DFT results

- SrNi3B in #191: r2SCAN volume 15.9 Å³/atom
- SbS2 in C2/m: r2SCAN+D4 density 4.26 g/cm³, energy above competing phases 9 meV/atom
- CuGa5Se8 in #111: HSE06 theoretical least direct gap 1.57 eV, theoretical band gap with spin-orbit coupling 1.47 eV
- orthorhombic LaLuO3: r2SCAN+U ΔSCF Stokes shift of Ce³⁺ 0.49 eV
- CsFeCl4 in #62: r2SCAN+U+rVV10 largest atomic moment 3.90 μB, magnetisation 0.00 T, lead of parallel spins over the best other order -6 meV per magnetic atom
- HfZr3CN3 in #221: r2SCAN bulk modulus 261 GPa
- AlGeSb in #164: r2SCAN+rVV10 magnetic moment 0.00 μB/atom
- Na2Te2O5 in #15: HSE06 volume 15.7 Å³/atom [measured: volume = 15.02 Å³/atom (diffraction)]